Compound & Space group & System & Theory & Result & experiment \\
\hline
BiCuS$_{2}$ & Pnma & T/K = 300 & r2SCAN+rVV10 & frequency at 50% cumulative lattice thermal conductivity 30 1/cm; frequency at 90% cumulative lattice thermal conductivity 58 1/cm & - \\
O$_{6}$RuSrV & P3 & T/K = 300 & DFT-r2SCAN & third-order anharmonic force in classically sampled thermal configurations as a percent of the harmonic force 15; four-phonon percentage of the total scattering rate of heat-carrying phonons 7; tunnelling contribution as a percentage of thermal conductivity 7 & - \\
Al$_{2}$NiSc & Cmcm & - & DFT-r2SCAN & ħω_ph at 50% of cumulative ρ(77 K) 20 meV & - \\
2H-tungsten diselenide & P6$_{3}$/mmc & - & r2SCAN+rVV10 & average linear thermal expansion coefficient at room temperature 7.6 ppm/K; mean CLTE, 300 K to 1000 K 7.9 ppm/K; mean linear CTE at room temperature (full QHA) 8.0 ppm/K; average Gruneisen parameter at room temperature 0.47; thermal pressure coefficient at room temperature 0.87 MPa/K; zero-point lattice expansion ΔV/V 0.26 % of volume & WSe2 (hexagonal layered, P63/mmc): linear thermal expansion coefficient = 3.5 10⁻⁶/K (monolayer, film, in the basal plane, 291 to 837 K, 4D-STEM nanobeam electron diffraction) \\